{"compound": "trigonal CNb3O2", "space_group": "P-3m1", "method": "GGA-PBEsol", "energy of formation [eV/atom]": -1.4}
{"compound": "Na6ZnSn2", "space_group": "C2/m", "method": "PET-OMAD-S (machine-learned potential)", "energy of formation [eV/atom]": -0.2}
{"compound": "monoclinic Ag3Na3Se4Tl2", "space_group": "Cm", "method": "r²SCAN", "remark": "doubtful: it includes the strain energy of another functional's geometry", "energy of formation [eV/atom]": -0.6}
{"compound": "GaTaC2", "space_group": "P63mc", "method": "GGA-PBE", "energy of formation [eV/atom]": 0.3}
{"compound": "orthorhombic LaZn2", "space_group": "Imma", "method": "GGA-PBE", "remark": "doubtful: it includes the strain energy of another functional's geometry", "energy of formation [eV/atom]": -0.4, "observed": "formation enthalpy = -101.1 kJ/mol, or -0.3493 eV/atom (powder, 298 K, solution calorimetry in liquid tin)"}
{"compound": "CsSrWNbO6", "space_group": "F-43m", "method": "TPSS", "remark": "doubtful: it includes the strain energy of another functional's geometry", "energy of formation [eV/atom]": -2.3}
{"compound": "rhombohedral HgPbS2", "space_group": "R-3m", "method": "MACE-MPA-0 (machine-learned potential)", "energy of formation [eV/atom]": -0.2}
{"compound": "orthorhombic Hf2NbO8Zr", "space_group": "Amm2", "method": "GGA-PBEsol", "energy of formation [eV/atom]": -3.2}